Calculated properties

According to HSE06@PBE, a (001)-oriented surface of ZrGeO4 (I41/a) (10.5 Å slab) has a calculated band gap of 5.76 eV.

At the HSE06@PBE level, a (11-20)-oriented surface of CaHCl (P63/mmc) (7.7 Å slab) shows a calculated band gap of 4.68 eV.

In the lab, bulk BP (phase not stated) shows a band gap of 2.1 eV (indirect, approximate). At the HSE06@PBE level, a (10-10)-oriented surface of wurtzite BP (P63mc) (8.3 Å slab) shows a calculated band gap of 1.45 eV.

At the PBEsol level, the (001) surface of Hf2ZrCN2 (I4/mmm) (6.9 Å film) shows a calculated band gap of 0.00 eV.

According to LDA, a 2D sheet of Pt2SSe3 (Pm) (N = 2 layers) has a calculated band gap of 0.47 eV.

According to HSE06, Sn3Pb3Ge6Si8 (Pm) (remark: doubtful: the step to a band edge, which was taken from another method's bands, may not hold here) has a calculated band gap of 0.00 eV.

Measurements on Ag2O (Pn-3m) find a band gap of 1.2 eV. At the HSE06 level, cuprite-type Ag2O shows a calculated band gap of 1.09 eV.

At the PBE level, a thin (0001)-oriented layer of Nb2Mn (approximately 11 Å thick, {111} in cubic notation) shows a calculated band gap of 0.00 eV.

At the r²SCAN level, Al2GaF9 (P-3m1) shows a calculated band gap of 7.17 eV.

According to revPBE+D3(BJ), BiSbSeTe2 (R3m) (remark: doubtful: the gap is so narrow that the bands may be crossed or inverted) has a calculated band gap of 0.13 eV.

Experimentally, bulk Si (cubic, Fd-3m) has a band gap of 1.11 eV. At the PBEsol level, a (001)-oriented surface of Si (C2/m) (H-terminated 20.4 Å slab) shows a calculated band gap of 0.50 eV.

According to PBEsol, a thin (111)-oriented layer of Be2B (about 11 Å thick, with manganese in place of the outermost beryllium) has a calculated band gap of 0.00 eV.

According to HSEsol, RbKCl2 (P4/mmm) has a calculated band gap of 6.56 eV.

At the PBE level, Al4As3P (P-43m) shows a calculated band gap of 1.35 eV.

At the r²SCAN level, ScGaO3 (C2/m) shows a calculated band gap of 4.10 eV.

According to optB86b-vdW, a sheet of MoReS4 (Cm) (1 layer) has a calculated band gap of 0.00 eV.

Experimentally, bulk ScN (Fm-3m) has a band gap of 0.9 eV. At the PBE level, the (110) surface of rock-salt ScN (Fm-3m) (4.7 Å film) shows a calculated band gap of 0.00 eV.

At the PBE level, CsMgBr3 (R-3m) shows a calculated band gap of 3.74 eV.

In the lab, PbSe (NaCl type, Fm-3m) shows a band gap of 0.26 eV (at L). At the HSE06@PBE level, PbSe (Cmcm) shows a calculated band gap of 1.15 eV.

In experiments on ZnSe0.5Te0.5 (alloy, F-43m), the band gap is 2.12 eV. According to LDA, Zn2SeTe (Pmn21) has a calculated band gap of 0.67 eV.

Measurements on Sb2S3 (Pnma) find a band gap of 1.7 eV (orthorhombic stibnite, single crystal, optical absorption). According to HSE06@PBE, Sb2S3 (Pnma) has a calculated band gap of 1.71 eV.

Experiment gives bulk Ta2N (hexagonal, P63/mmc) a band gap of 0 eV (metallic, no gap). According to r²SCAN, a (10-10)-oriented surface of hexagonal Ta2N (P-31m) (18.2 Å slab) has a calculated band gap of 0.00 eV.

In experiments on bulk Ga0.5In0.5Sb (alloy, F-43m), the band gap is 0.34 eV. At the LDA level, a (11-20)-oriented surface of CuPt-ordered InGaSb2 (4.5 Å slab) shows a calculated band gap of 1.01 eV.

At the HSE06@PBE level, HfGeSi4N8 (Pm) shows a calculated band gap of 4.22 eV.

At the LDA level, KNaGeAs2 (C2) shows a calculated band gap of 0.53 eV.

At the PBEsol level, a (10-10)-oriented surface of MnNbP2 (P-3m1) (11.3 Å slab) shows a calculated band gap of 0.00 eV.

According to HSE06@PBE, Mo3SeS5 (Cm) has a calculated band gap of 1.20 eV.

At the HSE06@PBE level, SnGe5C6 (P31m) shows a calculated band gap of 3.09 eV.

Experiment gives bulk AlH3 (R-3c) an optical gap of 3.72 eV (powder, UV-vis diffuse reflectance absorption edge). At the PBE level, a (11-20)-oriented surface of alpha-alane (AlH3) (4.4 Å slab) shows a calculated band gap of 3.08 eV.

When bulk Y2O2S (P-3m1) is measured, the band gap is 4.8 eV. At the HSE06@PBE level, a (11-20)-oriented surface of hexagonal Y2O2S (P-3m1) (3.8 Å slab) shows a calculated band gap of 3.89 eV.

At the HSE06@PBE level, the (100) surface of RbNaLi2O2 (Pmn21) (3.4 Å film) shows a calculated band gap of 2.85 eV.

According to PBE, a (0001)-oriented surface of W4Re (R-3m) (9.1 Å slab) has a calculated band gap of 0.00 eV.